{"formula": "Nb₂W₃", "sg": "I4/mmm", "xc": "PBEsol", "density of states within about 0.4 eV of the Fermi level [states/eV per atom]": 0.540}
{"formula": "lead aluminate", "sg": "Ama2", "case": "Ga_Al, on 1 of 12 sublattice sites", "xc": "r2SCAN+rVV10", "substitution energy [eV]": 3.07}
{"formula": "PtBi2", "sg": "I4/mmm", "xc": "PBE", "remark": "doubtful: it includes the strain energy of another functional's geometry", "formation energy [eV/atom]": -0.10}
{"formula": "ordered W₀.₇₅Mo₀.₂₅TeSe", "sg": "Pm", "xc": "PBE", "density of states within about 0.4 eV of the Fermi level [states/eV per atom]": 0.277}
{"formula": "TaMoCN", "sg": "P6̄m2", "xc": "r2SCAN", "volume [Å³/atom]": 10.8}
{"formula": "1T-titanium disulfide", "sg": "P3̄m1", "case": "neutral Sᵢ, 27-atom supercell at +1.5% (0001) epitaxial strain", "xc": "PBE+D3(BJ)", "largest shift of a host atom [Å]": 1.014}
{"formula": "cuprous oxide", "sg": "Pn3̄m", "case": "(111) surface plane, film thickness 7.5 Å", "xc": "HSE03", "ionization potential [eV]": 5.66, "lab value": "ionisation energy = 5.78 eV ((111) face, 90 K, 6 eV laser photoemission)"}
{"formula": "Al₃AsSb₂", "sg": "P3m1", "case": "(112̄0) surface plane, film thickness 10.6 Å", "xc": "HSE06", "electron affinity [eV]": 4.28}
{"formula": "ordered Ga₀.₅Al₀.₅P₀.₅Sb₀.₅", "sg": "R3m", "case": "Se_P, on 1 of 7 sublattice sites", "xc": "PBEsol", "remark": "doubtful", "density of states within about 0.4 eV of the Fermi level [states/eV per atom]": 0.124}
{"formula": "iron thiogallate", "sg": "P3̄m1", "xc": "rev-vdW-DF2", "magnetic moment [μB/atom]": 0.54}
{"formula": "LaPtGe", "sg": "I41md", "case": "(110) surface, 7.6 Å film", "xc": "r2SCAN+rVV10", "work function [eV]": 3.63}
{"formula": "BaNi₂As₂", "sg": "C2/m", "case": "(001) surface plane, film thickness 3.9 Å", "xc": "PBE", "work function [eV]": 4.32}
{"formula": "ordered Sn₀.₇₅Ge₀.₂₅O₂", "sg": "P2/m", "case": "neutral Ge_Sn (site 2 of 2), 24 atoms per supercell, pure elements as reference", "xc": "SevenNet-0 (machine-learned potential)", "formation energy [eV]": 0.40}
{"formula": "tungsten mononitride", "sg": "P6₃mc", "case": "(101̄0) surface plane, film thickness 7.5 Å", "xc": "PBE", "remark": "doubtful: it includes the strain energy of another functional's geometry", "surface energy [J/m2]": 1.33}
{"formula": "PbSO3", "sg": "P21/m", "case": "(010) surface, 8.1 Å film", "xc": "LDA", "remark": "doubtful: it includes the strain energy of another functional's geometry", "surface energy [J/m2]": 0.72}
{"formula": "SrCaTi2O6", "sg": "Fm-3m", "xc": "LDA", "remark": "doubtful: it includes the strain energy of another functional's geometry", "energy of mixing from SrTiO3 and CaTiO3 in the Pm-3m structure [meV/atom]": 2.371}
{"formula": "hexagonal close-packed titanium", "xc": "PBE", "resistivity times mean free path, ρλ (along c) [10⁻¹⁶ Ω m²]": 10.18}
{"formula": "CoCu₂", "sg": "Fm3̄m", "case": "Ru_Co, 25% Ru doping", "xc": "BLYP", "density of states within about 0.4 eV of the Fermi level [states/eV per atom]": 1.226, "spin polarisation near the Fermi level [%]": -66.13, "net spin moment of the cell [μB]": 5.864, "largest spin moment on one atom [μB]": 1.476}
{"formula": "Si2N2O", "sg": "Cmc21", "case": "Al substituting for Si, 1 in 12", "xc": "PW91", "theoretical widest gap near the Fermi level [eV]": 5.168, "theoretical gap between filled and empty levels [eV]": 0.000}
{"formula": "W3MoO12", "sg": "P4mm", "xc": "revPBE", "theoretical widest gap near the Fermi level [eV]": 0.263, "theoretical gap between filled and empty levels [eV]": 0.263}
{"formula": "ordered Hf₀.₅Zr₀.₅Cl₄", "sg": "P2", "xc": "LDA", "remark": "doubtful: it includes the strain energy of another functional's geometry", "formation energy [eV/atom]": -2.02}
{"formula": "orthorhombic palladium diselenide", "sg": "Pbca", "case": "neutral Cuᵢ, Se-rich environment, 24 atoms per supercell", "xc": "PET-MAD-S 1.6 (machine-learned potential)", "remark": "doubtful: it includes the strain energy of another functional's geometry", "formation energy [eV]": 1.01}
{"formula": "Sn3PbSe4", "sg": "Pm-3m", "xc": "PET-OMat-S (machine-learned potential)", "shear modulus (Hill average) [GPa]": 22.27, "Young's modulus (Hill average) [GPa]": 57.58, "elastic constant C11 [GPa]": 114.8, "elastic constant C12 [GPa]": 12.07, "elastic constant C44 [GPa]": 11.72, "Poisson's ratio (Hill average)": 0.293}
{"formula": "ordered Ga₀.₆Al₀.₄As", "sg": "Cm", "case": "P_As (site 5 of 5), on 1 of 15 sublattice sites", "xc": "PBEsol", "substitution energy [eV]": -0.20}